Computed values

Q: What does DFT-PBEsol give for NaAuGeSe$_{2}$ [P2/c]?
A: The static dielectric constant is 21.9.

Task: estimate the DFT-HSE06 result for Ba2ZrSnO6 [Fm-3m] (at 1.5 GPa).
Answer: computed smallest direct gap 6.035 eV
When BaZr0.5Sn0.5O3 (alloy, Pm-3m) at ambient pressure is measured, the band gap is 4.2 eV (UV-vis diffuse reflectance at room temperature).

Q: What does rev-vdW-DF2 give for AlPSiS [P3m1]?
A: The hole mass (harmonic mean over directions) is 0.471 m_e, the shear modulus (Hill average) is 22.50 GPa, the Young's modulus (Hill average) is 56.00 GPa, the elastic constant C11 is 136.3 GPa and the elastic constant C12 is 29.55 GPa.

Task: estimate the DFT-PBEsol result for Cu3N [Pm-3m] (+2.4% biaxial strain in the (110) plane, other dimensions held) (remark: without LO-TO splitting).
Answer: highest zone-center phonon 635 cm-1
Measurements on Cu3N (cubic anti-ReO3, Pm-3m) find a highest zone-centre phonon of 629.1 cm⁻¹ (film, FTIR reflectivity and transmissivity).